Simulation summary

Within r2SCAN+rVV10, Cs2P3 (R-3c, rhombohedral) is found to have a net magnetic moment μ of 0.0 μB per atom. CaO2 (P21/c, monoclinic) was studied in DFT (r2SCAN), where its net magnetic moment μ equals 0.0 μB per atom. MnC6S (Amm2, orthorhombic) was studied in r2SCAN+rVV10, where its net magnetic moment μ equals 0.0 μB per atom. Within r2SCAN+rVV10, PbV2O6 (C2/m, monoclinic) is found to have a net magnetic moment μ of 0.0 μB per atom. NaBH4S4 (I-4) was studied in DFT (r2SCAN), where its net magnetic moment μ equals 0.0 μB per atom. Within DFT (PBE), ZrMnSb (F-43m, cubic) is found to have a net magnetic moment μ of 0.7 μB per atom. Within r2SCAN+U, Fe2ThO4 (I41/amd, tetragonal) is found to have a net magnetic moment μ of 0.0 μB per atom. K4RhO5 (I4, tetragonal) was studied in hybrid DFT (HSE06), where its net magnetic moment μ equals 0.0 μB per atom. GdOI (P4/nmm, tetragonal) was studied in r2SCAN+rVV10, where its net magnetic moment μ equals 0.0 μB per atom. Within DFT (PBE), Hf2Pd2Zn (P4/mbm) is found to have a net magnetic moment μ of 0.0 μB per atom. Si2(CN2)N2 (Aea2, orthorhombic) was studied in DFT (r2SCAN), where its net magnetic moment μ equals 0.0 μB per atom. Within DFT (r2SCAN), V3B4C (P63/mmc) is found to have a net magnetic moment μ of 0.0 μB per atom. Within r2SCANh, CuIrS3 (Cmc21, orthorhombic) is found to have a net magnetic moment μ of 0.0 μB per atom. Within r2SCAN+rVV10, Cs3Au2Br (P4/mmm, tetragonal) is found to have a net magnetic moment μ of 0.0 μB per atom. Within DFT (r2SCAN), Ta3FeH8 (Pm-3m, cubic) is found to have a net magnetic moment μ of 0.1 μB per atom. Within r2SCAN+U, NaNiFeF7 (Imma) is found to have a net magnetic moment μ of 0.6 μB per atom. Within DFT (PBE), KFeS2 (C2/c, monoclinic) is found to have a net magnetic moment μ of 1.2 μB per atom. NaBaNiH3 (P63/mmc, hexagonal) was studied in DFT (r2SCAN), where its net magnetic moment μ equals 0.0 μB per atom. (H3O)KSO4 (Cc) was studied in r2SCAN+rVV10, where its net magnetic moment μ equals 0.0 μB per atom. Within DFT (r2SCAN), AgCrSe2 (P63mc, hexagonal) (remark: the magnetic order is undecided) is found to have a net magnetic moment μ of 0.8 μB per atom. Measurements on AgCrSe2 (hexagonal delafossite-type, polar R3m) find a saturation moment per atom of 0.7 μB (single crystal, in a saturating field, pulsed-field magnetization). Lu3AlO6 (R-3) was studied in hybrid DFT (HSE06), where its net magnetic moment μ equals 0.0 μB per atom. Within r2SCAN+rVV10, CsAu2Te (R-3m, rhombohedral) is found to have a net magnetic moment μ of 0.0 μB per atom. Na3AlAs2 (Ibam, orthorhombic) was studied in vdW-DF3-opt2, where its net magnetic moment μ equals 0.0 μB per atom. Within r2SCAN+rVV10, Ca2C6S (R-3m) is found to have a net magnetic moment μ of 0.0 μB per atom.